[Boltzmann equation in PET-OMAD, on a structure that the potential relaxed and DFT didn't] Cs2GeAs2 (Ibam, orthorhombic), temperature: 300: directionally averaged lattice contribution to the thermal conductivity at room temperature (MLFF + BTE) = 0.64 W/mK, MLIP-BTE lattice thermal conductivity κ_L in the best-conducting direction at room temperature = 1.19 W/mK, smallest eigenvalue of κ_lat (ML potential, phonon BTE, T = 300 K) = 0.28 W/mK, ratio of κ_L along the most conductive direction to that along the least conductive at room temperature (Boltzmann transport, ML interatomic potential) = 4.19, Tr(κ_L)/3 of the isotope-pure crystal at room temperature from the phonon Boltzmann equation with an ML interatomic potential = 0.65 W/mK, phonon ⟨Γ/ω⟩ at room temperature (MLIP, BTE) = 5.0 %
[Boltzmann equation in PET-MAD, on a structure that the potential relaxed and DFT didn't] lithium niobate-type MgTiO3, temperature: 300: directionally averaged lattice contribution to the thermal conductivity at room temperature (MLFF + BTE) = 13.15 W/mK, MLIP-BTE lattice thermal conductivity κ_L in the best-conducting direction at room temperature = 13.58 W/mK, smallest eigenvalue of κ_lat (ML potential, phonon BTE, T = 300 K) = 12.3 W/mK, ratio of κ_L along the most conductive direction to that along the least conductive at room temperature (Boltzmann transport, ML interatomic potential) = 1.10, Tr(κ_L)/3 of the isotope-pure crystal at room temperature from the phonon Boltzmann equation with an ML interatomic potential = 13.33 W/mK, phonon ⟨Γ/ω⟩ at room temperature (MLIP, BTE) = 1.3 %; vs experiment: MgTiO3 (R-3): thermal conductivity 6.7 W/(m K) (ceramic, 298 K, 1.7% porosity)
[Boltzmann equation in PET-MAD, on a structure that the potential relaxed and DFT didn't] Be2PdS3 (P4_2/mmc, tetragonal), temperature: 300: directionally averaged lattice contribution to the thermal conductivity at room temperature (MLFF + BTE) = 45.47 W/mK, MLIP-BTE lattice thermal conductivity κ_L in the best-conducting direction at room temperature = 60.02 W/mK, smallest eigenvalue of κ_lat (ML potential, phonon BTE, T = 300 K) = 16.37 W/mK, ratio of κ_L along the most conductive direction to that along the least conductive at room temperature (Boltzmann transport, ML interatomic potential) = 3.67, Tr(κ_L)/3 of the isotope-pure crystal at room temperature from the phonon Boltzmann equation with an ML interatomic potential = 49.34 W/mK, phonon ⟨Γ/ω⟩ at room temperature (MLIP, BTE) = 0.3 %
[Boltzmann equation in PET-MAD, on a structure that the potential relaxed and DFT didn't] MgPtO3 (R-3, rhombohedral), temperature: 300, grain: 20: directionally averaged lattice contribution to the thermal conductivity at room temperature (MLFF + BTE) = 18.48 W/mK, MLIP-BTE lattice thermal conductivity κ_L in the best-conducting direction at room temperature = 21.42 W/mK, smallest eigenvalue of κ_lat (ML potential, phonon BTE, T = 300 K) = 12.59 W/mK, ratio of κ_L along the most conductive direction to that along the least conductive at room temperature (Boltzmann transport, ML interatomic potential) = 1.70, Tr(κ_L)/3 of the isotope-pure crystal at room temperature from the phonon Boltzmann equation with an ML interatomic potential = 18.66 W/mK, phonon ⟨Γ/ω⟩ at room temperature (MLIP, BTE) = 1.0 %
[Boltzmann equation in PET-MAD, on a structure that the potential relaxed and DFT didn't] LiCo2AuO4 (P-3m1, trigonal), temperature: 300: directionally averaged lattice contribution to the thermal conductivity at room temperature (MLFF + BTE) = 30.16 W/mK, MLIP-BTE lattice thermal conductivity κ_L in the best-conducting direction at room temperature = 42.92 W/mK, smallest eigenvalue of κ_lat (ML potential, phonon BTE, T = 300 K) = 4.65 W/mK, ratio of κ_L along the most conductive direction to that along the least conductive at room temperature (Boltzmann transport, ML interatomic potential) = 9.23, Tr(κ_L)/3 of the isotope-pure crystal at room temperature from the phonon Boltzmann equation with an ML interatomic potential = 30.49 W/mK, phonon ⟨Γ/ω⟩ at room temperature (MLIP, BTE) = 1.2 %
[Boltzmann equation in PET-MAD, on a structure that the potential relaxed and DFT didn't] K2MgNi2O6 (C2/m, monoclinic), temperature: 300: directionally averaged lattice contribution to the thermal conductivity at room temperature (MLFF + BTE) = 9.61 W/mK, MLIP-BTE lattice thermal conductivity κ_L in the best-conducting direction at room temperature = 13.10 W/mK, smallest eigenvalue of κ_lat (ML potential, phonon BTE, T = 300 K) = 4.33 W/mK, ratio of κ_L along the most conductive direction to that along the least conductive at room temperature (Boltzmann transport, ML interatomic potential) = 3.03, Tr(κ_L)/3 of the isotope-pure crystal at room temperature from the phonon Boltzmann equation with an ML interatomic potential = 9.96 W/mK, phonon ⟨Γ/ω⟩ at room temperature (MLIP, BTE) = 1.2 %
[Boltzmann equation in PET-MAD, on a structure that the potential relaxed and DFT didn't] KSn (C2/c), temperature: 300: directionally averaged lattice contribution to the thermal conductivity at room temperature (MLFF + BTE) = 0.36 W/mK, MLIP-BTE lattice thermal conductivity κ_L in the best-conducting direction at room temperature = 0.43 W/mK, smallest eigenvalue of κ_lat (ML potential, phonon BTE, T = 300 K) = 0.29 W/mK, ratio of κ_L along the most conductive direction to that along the least conductive at room temperature (Boltzmann transport, ML interatomic potential) = 1.48, Tr(κ_L)/3 of the isotope-pure crystal at room temperature from the phonon Boltzmann equation with an ML interatomic potential = 0.36 W/mK, phonon ⟨Γ/ω⟩ at room temperature (MLIP, BTE) = 5.8 %
[Boltzmann equation in PET-MAD (on a structure that the potential relaxed and DFT didn't)] α-NaAlO2, temperature: 300: directionally averaged lattice contribution to the thermal conductivity at room temperature (MLFF + BTE) = 21.60 W/mK, MLIP-BTE lattice thermal conductivity κ_L in the best-conducting direction at room temperature = 26.30 W/mK, smallest eigenvalue of κ_lat (ML potential, phonon BTE, T = 300 K) = 12.2 W/mK, ratio of κ_L along the most conductive direction to that along the least conductive at room temperature (Boltzmann transport, ML interatomic potential) = 2.16, Tr(κ_L)/3 of the isotope-pure crystal at room temperature from the phonon Boltzmann equation with an ML interatomic potential = 21.60 W/mK, phonon ⟨Γ/ω⟩ at room temperature (MLIP, BTE) = 1.1 %
[Boltzmann equation in PET-MAD (on a structure that the potential relaxed and DFT didn't)] SrB2C2 (I4/mcm, tetragonal), temperature: 300: directionally averaged lattice contribution to the thermal conductivity at room temperature (MLFF + BTE) = 31.90 W/mK, Tr(κ_L)/3 of the isotope-pure crystal at room temperature from the phonon Boltzmann equation with an ML interatomic potential = 35.00 W/mK, phonon ⟨Γ/ω⟩ at room temperature (MLIP, BTE) = 0.9 %, phonon mean-free-path at a normalised accumulated thermal conductivity of 0.5 at room temperature (Peierls–Boltzmann equation, ML interatomic potential) = 28.2 nm
[Boltzmann equation in PET-MAD, on a structure that the potential relaxed and DFT didn't] AlNbO4 (I4_1md, tetragonal), temperature: 300: directionally averaged lattice contribution to the thermal conductivity at room temperature (MLFF + BTE) = 5.86 W/mK, MLIP-BTE lattice thermal conductivity κ_L in the best-conducting direction at room temperature = 5.93 W/mK, smallest eigenvalue of κ_lat (ML potential, phonon BTE, T = 300 K) = 5.72 W/mK, ratio of κ_L along the most conductive direction to that along the least conductive at room temperature (Boltzmann transport, ML interatomic potential) = 1.04, Tr(κ_L)/3 of the isotope-pure crystal at room temperature from the phonon Boltzmann equation with an ML interatomic potential = 5.86 W/mK, phonon ⟨Γ/ω⟩ at room temperature (MLIP, BTE) = 3.5 %; vs experiment: AlNbO4 (C2/m): thermal conductivity 2 W/(m K) (polycrystal, 90.6% dense, 298 K, laser flash with DSC heat capacity)
[Boltzmann equation in PET-MAD, on a structure that the potential relaxed and DFT didn't] KYO2 (R-3m, rhombohedral), temperature: 300, grain: 20: directionally averaged lattice contribution to the thermal conductivity at room temperature (MLFF + BTE) = 7.01 W/mK, MLIP-BTE lattice thermal conductivity κ_L in the best-conducting direction at room temperature = 9.02 W/mK, smallest eigenvalue of κ_lat (ML potential, phonon BTE, T = 300 K) = 2.99 W/mK, ratio of κ_L along the most conductive direction to that along the least conductive at room temperature (Boltzmann transport, ML interatomic potential) = 3.02, Tr(κ_L)/3 of the isotope-pure crystal at room temperature from the phonon Boltzmann equation with an ML interatomic potential = 7.04 W/mK, phonon ⟨Γ/ω⟩ at room temperature (MLIP, BTE) = 2.2 %
[Boltzmann equation in PET-MAD, on a structure that the potential relaxed and DFT didn't] YTa3S6 (P-62m), temperature: 300: directionally averaged lattice contribution to the thermal conductivity at room temperature (MLFF + BTE) = 10.87 W/mK, MLIP-BTE lattice thermal conductivity κ_L in the best-conducting direction at room temperature = 13.40 W/mK, smallest eigenvalue of κ_lat (ML potential, phonon BTE, T = 300 K) = 5.80 W/mK, ratio of κ_L along the most conductive direction to that along the least conductive at room temperature (Boltzmann transport, ML interatomic potential) = 2.31, Tr(κ_L)/3 of the isotope-pure crystal at room temperature from the phonon Boltzmann equation with an ML interatomic potential = 10.96 W/mK, phonon ⟨Γ/ω⟩ at room temperature (MLIP, BTE) = 0.5 %
[Boltzmann equation in PET-MAD, on a structure that the potential relaxed and DFT didn't] MgSc2S4 (Fd-3m, cubic), temperature: 300, grain: 50: directionally averaged lattice contribution to the thermal conductivity at room temperature (MLFF + BTE) = 11.32 W/mK, MLIP-BTE lattice thermal conductivity κ_L in the best-conducting direction at room temperature = 11.32 W/mK, smallest eigenvalue of κ_lat (ML potential, phonon BTE, T = 300 K) = 11.32 W/mK, ratio of κ_L along the most conductive direction to that along the least conductive at room temperature (Boltzmann transport, ML interatomic potential) = 1.00, Tr(κ_L)/3 of the isotope-pure crystal at room temperature from the phonon Boltzmann equation with an ML interatomic potential = 11.42 W/mK, phonon ⟨Γ/ω⟩ at room temperature (MLIP, BTE) = 0.9 %
[Boltzmann equation in PET-MAD (on a structure that the potential relaxed and DFT didn't)] GaAlBiSb (R3m), temperature: 300, grain: 50: directionally averaged lattice contribution to the thermal conductivity at room temperature (MLFF + BTE) = 22.10 W/mK, MLIP-BTE lattice thermal conductivity κ_L in the best-conducting direction at room temperature = 23.40 W/mK, smallest eigenvalue of κ_lat (ML potential, phonon BTE, T = 300 K) = 19.3 W/mK, ratio of κ_L along the most conductive direction to that along the least conductive at room temperature (Boltzmann transport, ML interatomic potential) = 1.22, Tr(κ_L)/3 of the isotope-pure crystal at room temperature from the phonon Boltzmann equation with an ML interatomic potential = 22.20 W/mK, phonon ⟨Γ/ω⟩ at room temperature (MLIP, BTE) = 0.5 %
[Boltzmann equation in PET-MAD, on a structure that the potential relaxed and DFT didn't] NaIrS2 (R-3m, rhombohedral), temperature: 300: directionally averaged lattice contribution to the thermal conductivity at room temperature (MLFF + BTE) = 13.14 W/mK, MLIP-BTE lattice thermal conductivity κ_L in the best-conducting direction at room temperature = 18.14 W/mK, smallest eigenvalue of κ_lat (ML potential, phonon BTE, T = 300 K) = 3.14 W/mK, ratio of κ_L along the most conductive direction to that along the least conductive at room temperature (Boltzmann transport, ML interatomic potential) = 5.78, Tr(κ_L)/3 of the isotope-pure crystal at room temperature from the phonon Boltzmann equation with an ML interatomic potential = 13.22 W/mK, phonon ⟨Γ/ω⟩ at room temperature (MLIP, BTE) = 1.6 %
[Boltzmann equation in PET-MAD, on a structure that the potential relaxed and DFT didn't] LiTaS2 (P6_3/mmc, hexagonal), temperature: 300: directionally averaged lattice contribution to the thermal conductivity at room temperature (MLFF + BTE) = 5.29 W/mK, MLIP-BTE lattice thermal conductivity κ_L in the best-conducting direction at room temperature = 6.90 W/mK, smallest eigenvalue of κ_lat (ML potential, phonon BTE, T = 300 K) = 2.06 W/mK, ratio of κ_L along the most conductive direction to that along the least conductive at room temperature (Boltzmann transport, ML interatomic potential) = 3.35, Tr(κ_L)/3 of the isotope-pure crystal at room temperature from the phonon Boltzmann equation with an ML interatomic potential = 5.31 W/mK, phonon ⟨Γ/ω⟩ at room temperature (MLIP, BTE) = 3.0 %
[Boltzmann equation in PET-MAD, on a structure that the potential relaxed and DFT didn't] BiScS3 (R-3, rhombohedral), temperature: 300: directionally averaged lattice contribution to the thermal conductivity at room temperature (MLFF + BTE) = 2.09 W/mK, MLIP-BTE lattice thermal conductivity κ_L in the best-conducting direction at room temperature = 2.13 W/mK, smallest eigenvalue of κ_lat (ML potential, phonon BTE, T = 300 K) = 2.01 W/mK, ratio of κ_L along the most conductive direction to that along the least conductive at room temperature (Boltzmann transport, ML interatomic potential) = 1.06, Tr(κ_L)/3 of the isotope-pure crystal at room temperature from the phonon Boltzmann equation with an ML interatomic potential = 2.09 W/mK, phonon ⟨Γ/ω⟩ at room temperature (MLIP, BTE) = 3.0 %
[Boltzmann equation in PET-MAD, on a structure that the potential relaxed and DFT didn't] K3Na3Sb2 (P2_1/m, monoclinic), temperature: 300: directionally averaged lattice contribution to the thermal conductivity at room temperature (MLFF + BTE) = 0.62 W/mK, MLIP-BTE lattice thermal conductivity κ_L in the best-conducting direction at room temperature = 0.75 W/mK, smallest eigenvalue of κ_lat (ML potential, phonon BTE, T = 300 K) = 0.50 W/mK, ratio of κ_L along the most conductive direction to that along the least conductive at room temperature (Boltzmann transport, ML interatomic potential) = 1.49, Tr(κ_L)/3 of the isotope-pure crystal at room temperature from the phonon Boltzmann equation with an ML interatomic potential = 0.62 W/mK, phonon ⟨Γ/ω⟩ at room temperature (MLIP, BTE) = 5.7 %
[Boltzmann equation in PET-MAD (on a structure that the potential relaxed and DFT didn't)] half-Heusler YNiBi (F-43m, cubic), temperature: 300: directionally averaged lattice contribution to the thermal conductivity at room temperature (MLFF + BTE) = 6.60 W/mK, MLIP-BTE lattice thermal conductivity κ_L in the best-conducting direction at room temperature = 6.60 W/mK, smallest eigenvalue of κ_lat (ML potential, phonon BTE, T = 300 K) = 6.60 W/mK, ratio of κ_L along the most conductive direction to that along the least conductive at room temperature (Boltzmann transport, ML interatomic potential) = 1.00, Tr(κ_L)/3 of the isotope-pure crystal at room temperature from the phonon Boltzmann equation with an ML interatomic potential = 6.60 W/mK, phonon ⟨Γ/ω⟩ at room temperature (MLIP, BTE) = 0.8 %
[Boltzmann equation in PET-MAD, on a structure that the potential relaxed and DFT didn't] La2CO5 (Cmcm, orthorhombic), temperature: 300: directionally averaged lattice contribution to the thermal conductivity at room temperature (MLFF + BTE) = 3.53 W/mK, MLIP-BTE lattice thermal conductivity κ_L in the best-conducting direction at room temperature = 3.73 W/mK, smallest eigenvalue of κ_lat (ML potential, phonon BTE, T = 300 K) = 3.27 W/mK, ratio of κ_L along the most conductive direction to that along the least conductive at room temperature (Boltzmann transport, ML interatomic potential) = 1.14, Tr(κ_L)/3 of the isotope-pure crystal at room temperature from the phonon Boltzmann equation with an ML interatomic potential = 3.55 W/mK, phonon ⟨Γ/ω⟩ at room temperature (MLIP, BTE) = 3.9 %
[Boltzmann equation in PET-MAD, on a structure that the potential relaxed and DFT didn't] La2ZnSe2Br4 (C2, monoclinic), temperature: 300: directionally averaged lattice contribution to the thermal conductivity at room temperature (MLFF + BTE) = 1.23 W/mK, MLIP-BTE lattice thermal conductivity κ_L in the best-conducting direction at room temperature = 1.48 W/mK, smallest eigenvalue of κ_lat (ML potential, phonon BTE, T = 300 K) = 0.83 W/mK, ratio of κ_L along the most conductive direction to that along the least conductive at room temperature (Boltzmann transport, ML interatomic potential) = 1.78, Tr(κ_L)/3 of the isotope-pure crystal at room temperature from the phonon Boltzmann equation with an ML interatomic potential = 1.23 W/mK, phonon ⟨Γ/ω⟩ at room temperature (MLIP, BTE) = 2.8 %
[Boltzmann equation in PET-MAD, on a structure that the potential relaxed and DFT didn't] K2SiAs2 (Ibam, orthorhombic), temperature: 300, grain: 50: directionally averaged lattice contribution to the thermal conductivity at room temperature (MLFF + BTE) = 1.44 W/mK, MLIP-BTE lattice thermal conductivity κ_L in the best-conducting direction at room temperature = 2.52 W/mK, smallest eigenvalue of κ_lat (ML potential, phonon BTE, T = 300 K) = 0.74 W/mK, ratio of κ_L along the most conductive direction to that along the least conductive at room temperature (Boltzmann transport, ML interatomic potential) = 3.40, Tr(κ_L)/3 of the isotope-pure crystal at room temperature from the phonon Boltzmann equation with an ML interatomic potential = 1.46 W/mK, phonon ⟨Γ/ω⟩ at room temperature (MLIP, BTE) = 2.7 %
[Boltzmann equation in PET-MAD, on a structure that the potential relaxed and DFT didn't] CdP4 (P21/c), temperature: 300: directionally averaged lattice contribution to the thermal conductivity at room temperature (MLFF + BTE) = 1.09 W/mK, MLIP-BTE lattice thermal conductivity κ_L in the best-conducting direction at room temperature = 1.34 W/mK, smallest eigenvalue of κ_lat (ML potential, phonon BTE, T = 300 K) = 0.75 W/mK, ratio of κ_L along the most conductive direction to that along the least conductive at room temperature (Boltzmann transport, ML interatomic potential) = 1.77, Tr(κ_L)/3 of the isotope-pure crystal at room temperature from the phonon Boltzmann equation with an ML interatomic potential = 1.10 W/mK, phonon ⟨Γ/ω⟩ at room temperature (MLIP, BTE) = 3.9 %
[Boltzmann equation in PET-MAD, on a structure that the potential relaxed and DFT didn't] anti-PbCl2-type Cs2Se, temperature: 300: directionally averaged lattice contribution to the thermal conductivity at room temperature (MLFF + BTE) = 0.38 W/mK, MLIP-BTE lattice thermal conductivity κ_L in the best-conducting direction at room temperature = 0.43 W/mK, smallest eigenvalue of κ_lat (ML potential, phonon BTE, T = 300 K) = 0.34 W/mK, ratio of κ_L along the most conductive direction to that along the least conductive at room temperature (Boltzmann transport, ML interatomic potential) = 1.25, Tr(κ_L)/3 of the isotope-pure crystal at room temperature from the phonon Boltzmann equation with an ML interatomic potential = 0.38 W/mK, phonon ⟨Γ/ω⟩ at room temperature (MLIP, BTE) = 7.5 %